Simulation summary

When HfNbCS (P3m1) is calculated with r2SCAN-L, the density of states N(E) averaged over approximately EF ± 0.4 eV is 0.343 states/eV per atom.
Experiment gives NaUO3 (Pnma) a volume of 14.11 Å³/atom (diffraction). We ran PBEsol+U on NaUO3 (Pm-3m) and found that its cell volume per atom is 16.0 Å³ per atom.
When Fe5AlSi4 (P4/mmm) is calculated with r2SCAN meta-GGA (remark: doubtful), the formation energy from the elements is -0.29 eV per atom.
We ran DFT-LDA on CrS2 (C2/m) (on the lattice of TiS2) and found that its density of states N(E) averaged over approximately EF ± 0.4 eV is 0.719 states/eV per atom, its spin polarization ratio near the Fermi energy is 80.91 % and its highest spin moment of any atom is 2.412 μ_B.
Experiment gives unstrained UCoAl (Fe2P type, P-62m) a = 6.686 Å. When UCoAl (P-62m) (+0.75% biaxial strain parallel to (0001)) is calculated with DFT (PBEsol), the a-axis lattice constant is 6.489 Å, the lattice parameter c is 3.956 Å, the calculated density is 11.19 g cm⁻³, the average nearest-neighbor distance ⟨dNN⟩ is 2.595 Å, the shortest Al–neighbor distance in the first coordination shell is 2.501 Å and the distance from aluminum to the furthest atom in its first coordination sphere is 3.105 Å.
We ran r2SCAN meta-GGA on IrCr2SbO8 (Cmmm) (remark: doubtful) and found that its formation energy from the elements is -1.78 eV per atom.
When Sc6In2ON (P4/mmm) is calculated with r2SCAN meta-GGA, the density of states N(E) averaged over approximately EF ± 0.2 eV is 0.563 states/eV per atom, the Voigt–Reuss–Hill shear modulus is 80.55 GPa, the Young's modulus E in the Hill approximation is 193.9 GPa, the second-order elastic constant C11 is 212.5 GPa, the second-order elastic constant C12 is 57.33 GPa and the second-order elastic constant C13 is 57.59 GPa.
We ran DFT (PBEsol) on FeCu3C6N6 (P-31m) and found that its density of states N(E) averaged over approximately EF ± 0.4 eV is 0.485 states/eV per atom, its spin polarization ratio near the Fermi energy is -34.26 % and its highest spin moment of any atom is 0.506 μ_B.
When W4Ni3 (P6/mmm) is calculated with DFT-LDA, the density of states N(E) averaged over approximately EF ± 0.2 eV is 1.073 states/eV per atom.
We ran rev-vdW-DF2 on BiSbOS2 (P4/nmm) and found that its cell volume per atom is 21.0 Å³ per atom.
We ran MGGAC on WPt2Se3Te3 (Cm) (at 4 gigapascals) and found that its density of states N(E) averaged over approximately EF ± 0.2 eV is 0.601 states/eV per atom.
When Zr4C2SbS (P-6m2) is calculated with vdW-DF, the cell volume per atom is 17.4 Å³ per atom.
When NaNbI5Cl (P1) is calculated with GW (G₀W₀@r2SCAN), the calculated bandgap is 1.53 eV.
When CdMnO3 (I4/mcm) (on the lattice of CdTiO3) is calculated with optPBE-vdW, the net spin moment is 0.60 μ_B/atom.
When LuVNO (P4/mmm) (+3% biaxial strain parallel to (001)) is calculated with HSE06 hybrid DFT, the a-axis lattice constant is 3.351 Å, the lattice parameter c is 4.441 Å, the calculated density is 8.520 g cm⁻³, the average nearest-neighbor distance ⟨dNN⟩ is 2.221 Å, the shortest O–neighbor distance in the first coordination shell is 2.221 Å and the distance from oxygen to the furthest atom in its first coordination sphere is 2.370 Å.
When HfTi2SnS8 (P3m1) (at 2 gigapascals) is calculated with SCAN+rVV10, the conduction-band effective mass is 0.97 m₀.
We ran DFT (PBEsol) on KInF3 (R-3) and found that its Debye temperature from elastic constants is 206.7 K.
When Li2BeSiTe4 (P1) (+1.5% biaxial strain parallel to (001)) is calculated with HSE06 hybrid DFT, the conduction-band effective mass is 0.55 m₀.
We ran Stillinger-Weber (force field) on ordered ZnSe0.2Te0.8 (I-4m2) and found that its cell volume per atom is 27.2 Å³ per atom.
We ran MGGAC on MgGeP2 (I-42d) (+3% biaxial strain parallel to (001)) and found that its conduction-band effective mass is 0.37 m₀.
When CoFe3Ni4 (P4/mmm) is calculated with EAM (force field), the cell volume per atom is 11.2 Å³ per atom.
We ran DFT (PBEsol) on ordered TiMnIrGa0.5Al0.5 (P-4m2) and found that its net spin moment is 0.23 μ_B/atom.
We ran HSE06 hybrid DFT on CuMgAlSe3 (Cm) and found that its mean bond length between the Mg site and its 4 nearest neighbours is 2.561 Å.
Experiment gives unstrained Pd2Si (P-62m) a volume of 13.94 Å³/atom (diffraction). We ran r2SCAN+rVV10 on hexagonal Pd2Si (-2% biaxial strain parallel to (10-10)) and found that its cell volume per atom is 13.8 Å³ per atom.